We ran CHGNet 0.3.0 (machine-learned potential) on selenospinel CuRh2Se4 (biaxial ε_∥ = +1%, (110) plane) and found that its cell volume per atom is 20.2 Å³/atom. We ran DFT-r2SCAN on hcp Al (P63/mmc, no. 194) (under biaxial strain of +1% in the (0001) plane, other dimensions fixed) and found that its lowest q = 0 optical phonon frequency ν_opt (minus sign if imaginary) is 157.5 cm⁻¹. We ran DFT-PBEsol on Cu4In3AlO8 (C2/m) (-1.5% biaxial strain in the (001) plane) and found that its cell volume per atom is 12.6 Å³/atom. When wurtzite InP (P63mc, no. 186) (uniaxially strained by -1% along [0001]) is calculated with r2SCAN+D4 (remark: without LO-TO splitting), the top zone-centre optical mode is 341 cm⁻¹. In the lab, unstrained InP (zinc blende, F-43m) shows a highest zone-centre phonon of 305 cm⁻¹ (single crystal, 300 K, Raman scattering). We ran rev-vdW-DF2 on MgSnO2 (P4mm) and found that its cell volume per atom is 18.0 Å³/atom. When HfSTe (P63mc, no. 186) is calculated with PBE+D3(BJ), the crystal density is 7.418 g/cm³, the mean nearest-neighbour (NN) spacing is 2.662 angstrom, the unit-cell parameter a is 3.670 angstrom, the c lattice constant is 12.98 angstrom and the avg. NN distance at the Hf site (6 neighbors) is 2.725 angstrom. We ran DFT (LDA) on NbNiSi (F-43m, no. 216) (pressurized to 6 GPa) (remark: without LO-TO splitting) and found that its top zone-centre optical mode is 331 cm⁻¹. We ran DFT-PBE on NbNi9In2 (P4/mmm, no. 123) and found that its computed bandgap is 0.00 eV.